{"formula": "OsRuAl4", "sg": "P21/c", "case": "2 + 2 superlattice", "xc": "GGA-PBEsol", "heat of formation [eV per atom]": -0.51}
{"formula": "RuFeSi4", "sg": "P4/mmm", "case": "m/n superlattice, m = 1, n = 1", "xc": "PET-OMat-S (machine-learned potential)", "Voigt–Reuss–Hill shear modulus [GPa]": 94.73, "Hill-averaged Young's modulus [GPa]": 239.1, "elastic modulus C11 [GPa]": 275.5, "elastic modulus C12 [GPa]": 94.56, "elastic modulus C13 [GPa]": 93.37, "elastic modulus C33 [GPa]": 417.8}
{"formula": "AlSiSb", "sg": "P3m1", "xc": "PET-MAD-S 1.6 (machine-learned potential)", "bulk elastic modulus [GPa]": 61}
{"formula": "Pd2NbTa", "sg": "Pccm", "case": "m/n superlattice, m = 2, n = 2", "xc": "HSE", "heat of formation [eV per atom]": -0.45}
{"formula": "Mo3Ir", "sg": "Pm-3n", "xc": "r²SCAN", "electronic DOS in a window of about ±0.4 eV centered on the Fermi energy [states/eV per atom]": 1.067}
{"formula": "WC-type TaC", "sg": "P-6m2", "xc": "GGA-PBEsol", "volume [Å³/atom]": 11.3, "experiment": "TaC (Fm-3m): volume = 11.04 Å³/atom (diffraction)"}
{"formula": "Ru2V3Nb3", "sg": "Amm2", "case": "m/n superlattice, m = 1, n = 1", "xc": "PET-OMAD-S (machine-learned potential)", "volume [Å³/atom]": 14.7}
{"formula": "LiEuTeF", "sg": "P4/nmm", "xc": "r²SCAN", "total magnetic moment per atom [μB/atom]": 1.75}
{"formula": "Ni2Co3Y", "sg": "P6/mmm", "xc": "GGA-PBEsol", "calculated bandgap [eV]": 0.00}
{"formula": "Ga2AsSb", "sg": "R-3m", "xc": "MACE-MPA-0 (machine-learned potential)", "volume [Å³/atom]": 21.4}
{"formula": "CuSrSi2", "sg": "Cmcm", "xc": "r2SCAN+D4", "heat of formation [eV per atom]": -0.37}
{"formula": "AlN", "xc": "GGA-PBEsol", "volume [Å³/atom]": 10.5, "experiment": "volume = 10.43 Å³/atom (diffraction)"}
{"formula": "AlNb6Sb", "sg": "F4132", "case": "m/n superlattice, m = 2, n = 2", "xc": "OFR2", "electronic DOS in a window of about ±0.4 eV centered on the Fermi energy [states/eV per atom]": 1.147}
{"formula": "PtRuMo2Si2", "sg": "P21/c", "case": "m/n superlattice, m = 2, n = 2", "xc": "HSE", "volume [Å³/atom]": 14.0}
{"formula": "Ir5Co5W2", "sg": "Pmmm", "case": "m/n superlattice, m = 1, n = 1", "xc": "GGA-PBEsol", "calculated bandgap [eV]": 0.00}
{"formula": "BiSrHg4As", "sg": "R3m", "case": "m/n superlattice, m = 1, n = 1", "xc": "HSE", "electronic DOS in a window of about ±0.4 eV centered on the Fermi energy [states/eV per atom]": 0.284}
{"formula": "NiFeTa3", "sg": "Cmmm", "case": "m/n superlattice, m = 1, n = 1", "xc": "GGA-PBEsol", "average distance from Fe to its 9 nearest neighbors [Å]": 2.603}
{"formula": "SnMg2GeO6", "sg": "Amm2", "case": "m/n superlattice, m = 2, n = 2", "xc": "GW (G0W0 from r2SCAN)", "spectral reflectance at 589 nm [%]": 8.723, "n(589 nm)": 1.838, "absorption index k at 589 nm": 0.000, "n(193 nm)": 2.089, "absorption index k at 193 nm": 0.226}
{"formula": "AlZn2La4", "sg": "R-3m", "xc": "TM", "calculated bandgap [eV]": 0.00}
{"formula": "A15 Cr3Ge", "xc": "r²SCAN", "heat of formation [eV per atom]": 0.08}
{"formula": "SnPb3S2Te2", "sg": "Cm", "xc": "r²SCAN", "strong-absorption onset (α = 10 μm⁻¹) [eV]": 1.375, "spectral reflectance at 589 nm [%]": 52.79, "n(589 nm)": 5.567, "absorption index k at 589 nm": 2.009, "n(193 nm)": 1.006, "absorption index k at 193 nm": 1.718}
{"formula": "Ti2Fe3Pt3", "sg": "Pmmm", "xc": "MACE-MPA-0 (machine-learned potential)", "heat of formation [eV per atom]": -0.56}
{"formula": "Al3ZrHf", "sg": "C2", "case": "m/n superlattice, m = 4, n = 4", "xc": "r²SCAN", "volume [Å³/atom]": 18.2}
{"formula": "Ga4PN2Sb", "sg": "I-4", "xc": "r²SCAN", "density ρ [g cm⁻³]": 5.661, "average distance from each atom to its closest neighbor [Å]": 2.127, "lattice parameter along the a axis [Å]": 5.184, "cell parameter along the c axis [Å]": 10.03, "average distance from Ga to its 2 nearest neighbors [Å]": 2.018}